Computed values

With DFT-PBEsol, we obtain for tetragonal AgLuTe$_{2}$(001) (P$\bar{4}$2$_{1}$m, #113) (9.2 Å slab) an electron affinity of 3.66 eV. Calculations on a neutral Th-on-Pd antisite defect in tetragonal InPd$_{2}$Th$_{2}$ (P4/mbm, #127) (30 atoms per supercell, pure elements as reference) with DFT-PBEsol yield an E$_{f}$ of 3.73 eV. Calculations on a freestanding sheet of hexagonal GaInS$_{2}$ (P6$_{3}$mc, #186) (3 monolayers) with r2SCAN+D3(BJ) yield a cleavage energy of 0.28 J/m2. Calculations on Sb replacing W (site 2 of 3) in monoclinic N$_{5}$V$_{2}$W$_{3}$ (Cm, #8) (site fraction 1/9) with DFT-r2SCAN yield a ⟨d⟩ from the doped site to its 6 NNs of 2.720 Å and a lattice volume change on a per-atom basis of 9.051 %. Calculations on tetragonal AuZr$_{3}$(110) (P4/mmm, #123) (9.0 Å slab) with HISS+SOC yield an electronic density of states near the Fermi level (within about 0.2 eV) of 0.914 states/eV per atom. With DFT-r2SCAN, we obtain for the (100) surface of Ir4Ni (I4/m) (6.0 Å film) a vacuum work function of 4.91 eV. With rev-vdW-DF2, we obtain for In substituting for Ge in A15 Mo3Ge (Pm-3n) (1 in 8) (remark: doubtful: it includes the strain energy of another functional's geometry) an energy of substitution of 1.29 eV. Calculations on V4Pd5 (I4/mmm) with MACE-MPA-0 (machine-learned potential) yield a bulk modulus K of 158 GPa. Calculations on Y replacing Nb in trigonal lithium niobate (site fraction 1/8) with DFT-HSE06 yield a calculated max. energy gap near E$_{F}$ of 2.309 eV, a calculated ε(lowest unoccupied) − ε(highest occupied) of 2.047 eV, a total magnetic moment per cell of 2 μB and a largest local magnetic moment (spin contribution) of 0.786 μB. In the lab, undoped LiNbO3 (R3c) shows a band gap of 3.76 eV (powder, diffuse reflectance). Calculations on monoclinic Ag$_{2}$AuIn$_{2}$Pd$_{2}$(100) (C2/m, #12) (13.7 Å slab) with DFT-r2SCAN yield a mean NN distance of 2.779 Å, a film thickness t from the outermost nuclear positions of 13.03 Å and a minimum nearest-neighbour distance of 2.719 Å. Calculations on a neutral Ga monovacancy (next to 3 N and 1 P) in triclinic Al$_{3}$Ga$_{2}$N$_{2}$P$_{3}$ (P1, #1) (30 atoms per supercell, pure elements as reference) with DFT-r2SCAN yield an E$_{f}$ of 4.44 eV. Calculations on tetragonal CsCuF$_{3}$(100) (P4/mbm, #127) (9.7 Å slab) with r2SCAN+rVV10 yield an electron affinity of 5.75 eV. With DFT-r2SCAN, we obtain for Pt replacing Co (site 1 of 2) in monoclinic B$_{8}$Co$_{3}$Fe$_{5}$ (Cm, #8) (site fraction 1/6) (remark: doubtful) an electronic density of states near the Fermi level (within about 0.4 eV) of 0.536 states/eV per atom, a spin polarisation near the Fermi level of -28.90 %, a total magnetic moment per cell of 16.39 μB and a largest local magnetic moment (spin contribution) of 2.238 μB. With HISS, we obtain for a neutral Al-on-Ag antisite defect in tetragonal AgAlBaGe$_{2}$ (I$\bar{4}$m2, #119) (periodic cell with 25 atoms) an electronic density of states near the Fermi level (within about 0.4 eV) of 0.283 states/eV per atom. Calculations on monoclinic AlGaHgSe$_{2}$ (C2/m, #12) with DFT-r2SCAN yield a mean electronic dielectric constant ε$_{∞}$ of 6.359 and a long-wavelength refractive index n$_{∞}$ averaged over polarisation directions of 2.522. Calculations on trigonal MnO$_{6}$Pd$_{2}$ (P$\bar{3}$1m, #162) with TASK yield an electron band mass of 0.80 m₀. Calculations on tetragonal Ag$_{5}$Sc$_{4}$Zr(110) (P4/mmm, #123) (9.5 Å slab) with DFT-HSE06 yield a vacuum work function of 3.66 eV. Calculations on a (11$\bar{2}$0)-oriented surface of trigonal In$_{2}$Se (indium(I) selenide) (P$\bar{3}$m1, #164) (8.1 Å slab) with DFT-PBEsol yield a surface energy per unit area of 0.33 J/m2. With GAM, we obtain for perovskite O$_{3}$ScV(001) (10.0 Å slab) (remark: doubtful: it includes the strain energy of another functional's geometry) a surface energy per unit area of 1.20 J/m2. With DFT-HSE06, we obtain for a neutral Si vacancy (site 2 of 3) in La2Pt3GaSi4 (P-4m2) (30-atom cell, from the pure elements) (remark: doubtful: it includes the strain energy of another functional's geometry) an E$_{f}$ of 2.08 eV. Calculations on tetragonal CoNi$_{2}$W(100) (I4/mmm, #139) (3.5 Å slab) with HSE03 yield a calculated band gap of 0.00 eV. With DFT-r2SCAN, we obtain for W replacing vanadium in orthorhombic Au$_{3}$V (Pmmn, #59) (site fraction 1/8) (remark: doubtful: it includes the strain energy of another functional's geometry) an energy of substitution of 2.27 eV. With PET-MAD-S 1.6 (machine-learned potential), we obtain for cubic CSc$_{6}$Si$_{2}$ (Fm$\bar{3}$m, #225) a cell volume per atom of 18.4 Å3/atom. With r2SCAN+SOC, we obtain for Ga substituting for Al (8-fold site) in Pd5Al3 (Pbam) (1 in 12) (remark: doubtful: it includes the strain energy of another functional's geometry) an energy of substitution of 0.59 eV.